First-principles data

According to DFT (PBEsol), Ge replacing Al (Ge_Al) (next to 4 As) in Al₃As₂Sb (space group #119) (1 out of 15) (remark: doubtful: the moment doesn't fit the electron count, so bands are partly filled on this k-mesh) has a total magnetic moment per cell of 0.629 Bohr magnetons and a max. atomic spin moment ms of 0.076 Bohr magnetons. When PbS (Fm-3m) is measured, the ionisation energy is 5 eV (photoemission threshold). At the AM05 level, a (001)-oriented surface of galena (PbS) (d_slab = 12.0 Å) shows an ionisation energy of 4.38 eV. According to DFT (PBEsol), Zn₂SnGeN₄ (space group #7) has a Sn–neighbour distance averaged over the 4 closest atoms of 2.050 Å. At the HSE06@PBE level, neutral interstitial H (Hᵢ) in Ba₄ICl₇ (space group #6) (24-atom supercell) (remark: doubtful: differences from other cells or methods may come from unequal k-meshes, smearings or other settings) shows a max. atomic spin moment ms of 0.212 Bohr magnetons. At the PBEsol+D3(BJ) level, a neutral S monovacancy (V_S) (3-fold site) in Sb₂S₃ (space group #166) (-0.5% biaxial (0001) strain, 35-atom supercell, Sb-rich conditions) (remark: doubtful: it includes the strain energy of another functional's geometry) shows a defect formation enthalpy ΔHf of 1.05 eV. At the SevenNet-l3i5 (machine-learned potential) level, Pb₂ZrTiO₆ (space group #38) shows a formation energy of -2.36 eV atom⁻¹. Experimentally, Bi2O2Se (I4/mmm) has a = 3.89 Å (body-centred tetragonal layered, X-ray diffraction). According to DFT (PBE), Bi₂O₂Se (space group #139) has an a of 3.925 Å, a unit cell dimension c of 12.39 Å, a mass per unit volume of 9.203 g/cm³, an average nearest-neighbour interatomic distance of 2.537 Å and a min. internuclear distance of 2.341 Å. According to r2SCAN meta-GGA, a (010)-oriented surface of CaPtGa (space group #62) (d_slab = 4.4 Å) (remark: doubtful) has an electronic DOS in a window of about ±0.2 eV centered on the Fermi energy of 0.363 states/eV per atom. According to DFT (PBEsol), TiMoCo (space group #46) has an average volume per atom of 13.7 Å3/atom. According to r2SCAN+rVV10, a neutral Sb monovacancy (V_Sb) (6-fold site) in antimonselite (Sb₂Se₃) (Sb-rich case, periodic cell with 40 atoms) (remark: doubtful: it includes the strain energy of another functional's geometry) has a defect formation enthalpy ΔHf of 2.93 eV. At the revPBE+D3(BJ) level, In₃GaSe₄ (space group #8) shows a hole eff. mass (directional harmonic avg.) of 0.138 m_0. At the DFT (PBEsol) level, a neutral N monovacancy (V_N) in GaAl₃N₄ (space group #215) (32-atom supercell) shows a total magnetic moment per cell of 0.993 Bohr magnetons and a max. atomic spin moment ms of 0.155 Bohr magnetons.